{"compound": "trigonal ordered ZnSe0.5Te0.5", "space_group": "P3m1, trigonal", "method": "LDA", "volume [Å³/atom]": 24.1}
{"compound": "germanium-III", "experiment": "volume = 20.45 Å³/atom (diffraction)", "method": "GGA-PBE", "volume [Å³/atom]": 22.2}
{"compound": "cubic MgLi2", "space_group": "Fd-3m, cubic", "system": "-1% isotropic strain within the (001) plane", "method": "GGA-PBEsol", "volume [Å³/atom]": 19.5}
{"compound": "Ti2TaNb3N6", "space_group": "Cm", "system": "+2.4% biaxial strain in the (100) plane", "method": "PET-OMat-S (machine-learned potential)", "volume [Å³/atom]": 11.0}
{"compound": "cubic Fe7Co", "space_group": "Im-3m, cubic", "system": "-2% [110] uniaxial strain", "method": "MEAM (force field)", "volume [Å³/atom]": 11.6}
{"compound": "monoclinic Hf3Zr3CN5", "space_group": "Cm, monoclinic", "system": "+1% [100] uniaxial strain", "method": "PET-MAD-S 1.6 (machine-learned potential)", "volume [Å³/atom]": 12.0}
{"compound": "tetragonal Ba2TiZrO6", "space_group": "P4/mmm, tetragonal", "system": "+1% [100] uniaxial strain", "method": "PET-OMAD-S (machine-learned potential)", "volume [Å³/atom]": 13.6}
{"compound": "cubic FeCoAgPb", "space_group": "F-43m, cubic", "system": "6 GPa", "method": "GGA-PBE", "volume [Å³/atom]": 15.8}
{"compound": "B20 nickel monosilicide", "space_group": "P213, cubic", "experiment": "NiSi (Pnma): volume = 12.15 Å³/atom (diffraction)", "method": "r²SCAN", "volume [Å³/atom]": 11.1}
{"compound": "trigonal LiAgGa2O4", "space_group": "P3m1, trigonal", "system": "-2.4% [0001] uniaxial strain", "method": "GGA-PBEsol", "volume [Å³/atom]": 11.9}
{"compound": "orthorhombic InGaSTe", "space_group": "Fmmm, orthorhombic", "system": "1 GPa", "method": "PET-OMat-S (machine-learned potential)", "volume [Å³/atom]": 27.1}
{"compound": "pyrite-type PdS2", "space_group": "Pa-3", "experiment": "PdS2 (Pbca): volume = 18.99 Å³/atom (diffraction)", "method": "r2SCAN+SOC", "volume [Å³/atom]": 17.3}
{"compound": "tetragonal Rb2InGaSe4", "space_group": "I-42m, tetragonal", "method": "MACE-MPA-0 (machine-learned potential)", "volume [Å³/atom]": 31.7}
{"compound": "rhombohedral ZrSiC2", "space_group": "R3m, rhombohedral", "method": "PET-OMAD-S (machine-learned potential)", "volume [Å³/atom]": 13.2}
{"compound": "orthorhombic Mo3SnS4Se4", "space_group": "Pmm2, orthorhombic", "system": "-1.5% isotropic strain within the (010) plane", "method": "GFN1-xTB (tight binding)", "remark": "doubtful: it relaxed to a cell whose proportions differ from the given one's by over 8%", "volume [Å³/atom]": 18.7}
{"compound": "orthorhombic ordered PbS0.125Se0.875", "space_group": "Amm2, orthorhombic", "system": "-1% [100] uniaxial strain", "method": "rev-vdW-DF2", "volume [Å³/atom]": 28.8}
{"compound": "monoclinic La4Y2O9", "space_group": "C2/m, monoclinic", "method": "GGA-PBEsol", "volume [Å³/atom]": 15.0}
{"compound": "orthorhombic ordered In0.6Al0.4Sb", "space_group": "Imm2, orthorhombic", "method": "r²SCAN", "volume [Å³/atom]": 32.8}
{"compound": "CsCuFeF6", "space_group": "C2/c", "method": "PBE+U", "volume [Å³/atom]": 16.5}
{"compound": "cubic perovskite calcium hafnium oxide", "method": "GGA-PBEsol", "volume [Å³/atom]": 13.6}
{"compound": "tetragonal NiIn2", "space_group": "I4/mcm, tetragonal", "method": "GGA-PBE", "volume [Å³/atom]": 19.1}
{"compound": "orthorhombic ZrTiMo2Si4", "space_group": "Pmm2, orthorhombic", "system": "+2% [001] uniaxial strain", "method": "GGA-PBE", "volume [Å³/atom]": 16.0}
{"compound": "hexagonal TiNb2CN2", "space_group": "P-6m2, hexagonal", "method": "PET-OMat-S (machine-learned potential)", "volume [Å³/atom]": 10.9}
{"compound": "tetragonal Sr2TiRuO6", "space_group": "I4/m, tetragonal", "method": "SevenNet-0 (machine-learned potential)", "volume [Å³/atom]": 12.4}